Computed values

crystal & space group & system & method & atomic volume [Å3/atom] & measured \\
\hline
LaRuSi₃ & I4mm, tetragonal & - & DFT (PBEsol) & 17.7 & - \\
MgCdTe2 & Pm & - & PET-MAD-S 1.6 (machine-learned potential) & 35.1 & - \\
Mg₂TeSe & P4/mmm, tetragonal & - & BLYP+D3(BJ) & 22.6 & - \\
Mo₃Ag & Cmmm, orthorhombic & - & r2SCAN meta-GGA & 16.0 & - \\
ZnIn₂S₂Se₂ & P1, triclinic & 2 GPa & PET-OMat-S+D3(BJ) (machine-learned potential) & 23.9 & - \\
Ta₃Pd₂ & I4/mmm, tetragonal & -1% (001) biaxial strain & EAM (force field) & 17.2 & - \\
HgZn₄STe₄ & R3m, rhombohedral & +1% uniaxial deformation along [11̄00] & PBEsol+D3(BJ) & 26.2 & - \\
monoclinic HfO2 & P21/c & at 6 GPa & DFT (PBEsol) & 11.0 & HfO2 (P21/c) at ambient pressure: volume = 11.53 Å³/atom (diffraction) \\
NiRhAl₂ & P3m1, trigonal & - & r2SCAN meta-GGA & 13.5 & - \\
Sc₃Al₃N₂O₆ & C2/m, monoclinic & - & r2SCAN meta-GGA & 10.8 & - \\
In3AlAs4 & Pm & - & rMS-RPBEl & 27.6 & - \\
Ti₄TaV₃Mn₂ & Amm2, orthorhombic & - & r2SCAN meta-GGA & 14.5 & - \\
BaSr₂Mg₂As₄ & C2/m, monoclinic & - & DFT (PBEsol) & 26.9 & - \\
Na2ZnSnSeS3 & Cm & - & PET-OMat-S (machine-learned potential) & 26.5 & - \\
Ga5N2PAs2 & Cm & - & HISS+SOC & 16.7 & - \\
PtSb2 & Pnnm & - & PET-OMAD-S (machine-learned potential) & 23.4 & PtSb2 (Pa-3): volume = 22.28 Å³/atom (diffraction) \\
IrPdGeSi & Pmn2₁, orthorhombic & - & optB86b-vdW & 15.3 & - \\
LiYS2 & P-3m1 & - & SOGGA & 19.7 & - \\
RbScZnBr₆ & P312, trigonal & - & r2SCAN meta-GGA & 34.7 & - \\
Y₅AlN₆ & Cmmm, orthorhombic & - & r2SCAN meta-GGA & 13.9 & - \\
CeZn₂GaAl & Imm2, orthorhombic & - & r2SCAN meta-GGA & 19.1 & - \\
Ga₆AlAs₇ & R3m, rhombohedral & - & DFT (PBEsol) & 22.7 & - \\
ScRhAu₂ & P4/mmm, tetragonal & - & HSE06 hybrid DFT & 16.5 & - \\
SiC₂N₄ & Pn3̄m, cubic & - & vdW-DF3-opt2 & 21.3 & - \\